{"compound": "Cd2WMoN4", "space_group": "P-6m2", "method": "SCAN+rVV10", "volume [Å³/atom]": 11.3}
{"compound": "Co2AgAl", "space_group": "P4/mmm, No. 123", "method": "MACE-MPA-0 (machine-learned potential)", "formation energy [eV/atom]": 0.07}
{"compound": "Ba3Ti2O3S4", "space_group": "P63, No. 173", "method": "DFT (PBEsol)", "calculated smallest direct gap [eV]": 1.122}
{"compound": "URhGa5", "space_group": "P4/mmm", "system": "+2.4% uniaxial strain along [100], other dimensions held", "method": "DFT (r2SCAN)", "remark": "without LO-TO splitting", "highest zone-center phonon frequency [cm-1]": 250}
{"compound": "RbMg3CdP3", "space_group": "Pmm2, No. 25", "method": "PET-OMat-S (machine-learned potential)", "lowest optical phonon at the zone centre (negative if imaginary) [cm⁻¹]": 35.86}
{"compound": "Rb2NaAuH6", "space_group": "I4/mmm, No. 139", "method": "DFT (LDA)", "mean electron effective mass [m_e]": 0.89}
{"compound": "Y4AsSb2Se", "space_group": "P2/m, No. 10", "method": "PET-MAD-S 1.6 (machine-learned potential)", "lowest optical phonon at the zone centre (negative if imaginary) [cm⁻¹]": 66.47}
{"compound": "LaMgHfAs3", "space_group": "P21/m, No. 11", "method": "DFT (r2SCAN)", "formation energy [eV/atom]": -1.17}
{"compound": "Si4CSn3", "space_group": "Pmm2, No. 25", "system": "(001) in-plane biaxial strain of +1%", "method": "TM", "density of states within about 0.2 eV of the Fermi level [states/eV per atom]": 0.153}
{"compound": "NaBiPb2O6", "space_group": "C2/m, No. 12", "method": "hybrid DFT (HSE06)", "formation energy [eV/atom]": -0.89}
{"compound": "K3CeAs2S8", "space_group": "P21/c, No. 14", "method": "MACE-MPA-0 (machine-learned potential)", "bulk modulus [GPa]": 12}
{"compound": "V7Si", "space_group": "I4/mmm, No. 139", "method": "LAK", "formation energy [eV/atom]": -0.19}
{"compound": "face-centered cubic Ar", "method": "rVV10", "volume [Å³/atom]": 33.7}
{"compound": "Si3Ge6C", "space_group": "R3m", "system": "+2% uniaxial strain along [0001]", "method": "PET-OMat-S (machine-learned potential)", "volume [Å³/atom]": 20.6}
{"compound": "Hg3Zn3Se4Te2", "space_group": "P3m1", "method": "SevenNet-0 (machine-learned potential)", "formation energy [eV/atom]": -0.39}
{"compound": "ordered In0.6Ga0.4P0.8As0.2", "space_group": "I-4m2, No. 119", "method": "DFT (r2SCAN)", "volume [Å³/atom]": 23.9}
{"compound": "ZrNi3Ge2Si2", "space_group": "Pm, No. 6", "system": "shear strain of +3.6% between the [010] and [100] directions", "method": "hybrid DFT (HSE06)", "density of states within about 0.2 eV of the Fermi level [states/eV per atom]": 0.257, "energy relative to the unstrained cell [meV/atom]": 3.636, "shear stress [GPa]": 2.249}
{"compound": "Si2H2Cl4", "space_group": "P21/c, No. 14", "method": "HISS", "calculated band gap [eV]": 6.44}
{"compound": "Co2Ag3Cu2", "space_group": "C2/m, No. 12", "method": "EAM (force field)", "volume [Å³/atom]": 14.2}
{"compound": "Hf4NiAs", "space_group": "P4/mcc, No. 124", "method": "SevenNet-0 (machine-learned potential)", "bulk modulus [GPa]": 142}
{"compound": "Ag3Cu2NiSb2", "space_group": "R3m, No. 160", "method": "DFT (LDA)", "volume [Å³/atom]": 16.1}
{"compound": "ordered Ga0.4Al0.6P0.2As0.8", "space_group": "Imm2, No. 44", "system": "keeping the In2Al3PAs4 lattice", "method": "GW (G0W0@r²SCAN)", "calculated smallest direct gap [eV]": 1.803}
{"compound": "Pd6AgAl2", "space_group": "Fmmm, No. 69", "method": "MACE-MPA-0 (machine-learned potential)", "remark": "without LO-TO splitting", "highest zone-center phonon frequency [cm-1]": 248}
{"compound": "Cs2TaOBr5", "space_group": "I4mm, No. 107", "system": "under 6 GPa pressure", "method": "ωB97X", "calculated band gap [eV]": 7.41}
{"compound": "rock-salt CdSe", "system": "uniaxially strained by -0.75% along [001]", "method": "DFT (PBEsol)", "volume [Å³/atom]": 22.1, "observed": "unstrained CdSe (P63mc): volume 28.05 Å³/atom (diffraction)"}
{"compound": "InAl4BN6", "space_group": "Cm", "method": "DFT (r2SCAN)", "remark": "doubtful", "hole mass (harmonic mean over directions) [m_e]": 0.752}
{"compound": "ordered Ba0.5Ca0.5Mn2P2", "space_group": "Pm, No. 6", "method": "DFT (r2SCAN)", "remark": "doubtful", "formation energy [eV/atom]": -0.74}
{"compound": "V6C3O", "space_group": "R3, No. 146", "method": "PET-OMAD-S (machine-learned potential)", "volume [Å³/atom]": 9.9}
{"compound": "Cu3AgCd2Si2Se4Te4", "space_group": "C2, No. 5", "method": "MACE-MPA-0 (machine-learned potential)", "volume [Å³/atom]": 26.9}
{"compound": "Co2InGe", "space_group": "Fm-3m", "method": "rSCAN", "calculated band gap [eV]": 0.00}
{"compound": "BaZnGa2", "space_group": "Cmcm", "method": "DFT (PBEsol)", "calculated band gap [eV]": 0.00}
{"compound": "ordered In0.5Al0.5As", "space_group": "P3m1, No. 156", "method": "WC", "hole mass (harmonic mean over directions) [m_e]": 0.108}